When Ba2Hf7S16 (R-3) is calculated with PBEsol, the formation energy per atom is -1.69 eV per atom.
In the lab, ScP (Fm-3m) shows a volume of 18.74 Å³/atom (diffraction). When rocksalt ScP is calculated with PBEsol, the cell volume per atom is 18.1 Å³/atom.
When Zr2SiO3 (P-6m2) is calculated with PBEsol, the formation energy per atom is -1.99 eV per atom.
We ran MACE-MPA-0 (machine-learned potential) on SnHgSe2 (R-3m, No. 166) and found that its elastic stiffness c11 is 69.98 GPa, its elastic stiffness c12 is 45.02 GPa, its elastic stiffness c13 is 43.94 GPa, its elastic stiffness c33 is 69.34 GPa and its elastic stiffness c44 is 1.18 GPa.
When Cu2HgSnO4 (I-42m) is calculated with PBE, the DOS within ~0.2 eV of E_F is 0.607 states/eV per atom, the electron spin polarization in an energy window around E_F is -19.71 % and the largest local spin magnetic moment μ_spin is 0.058 μB.
When Sr3FeO4F (I4/mcm) is calculated with r²SCAN, the magnetic moment per atom is 0.00 μ_B/atom.
When ZrMoN2 (P-6m2, No. 187) (biaxial ε_∥ = -0.5%, (0001) plane) is calculated with PET-OMAD-S (machine-learned potential) (remark: without LO-TO splitting), the highest phonon wavenumber at q = 0 (without LO–TO splitting) is 583 cm^-1.
We ran MEAM (force field) on Mn2Fe2CoNi3 (P4mm, No. 99) (biaxial ε_∥ = +3%, (001) plane) and found that its cell volume per atom is 11.8 Å³/atom.
When Bi6Te5Se (P3m1, No. 156) (+1% [1-100] uniaxial strain) is calculated with LDA, the strain energy E_s is 0.555 meV atom⁻¹ and the uniaxial stress σ (positive in tension) is 0.553 GPa.
Measurements on CsI (Pm-3m) find an electronic permittivity of 3 (mid-infrared, as embedding medium) and a refractive index of 1.74. We ran PBE+D3(BJ) on CsCl-type CsI and found that its ε_∞ (isotropic average) is 3.348, its isotropically averaged refractive index n(λ → ∞) is 1.830 and its linear birefringence (e-ray index minus o-ray index) is 0.000.
When CoNiSi4 (P4/mmm) is calculated with SevenNet-0 (machine-learned potential), the cell volume per atom is 13.1 Å³/atom.
We ran PET-MAD-S 1.6 (machine-learned potential) on ZrWMo2N4 (P2/m) (+3% uniaxial strain along [010]) and found that its cell volume per atom is 10.7 Å³/atom.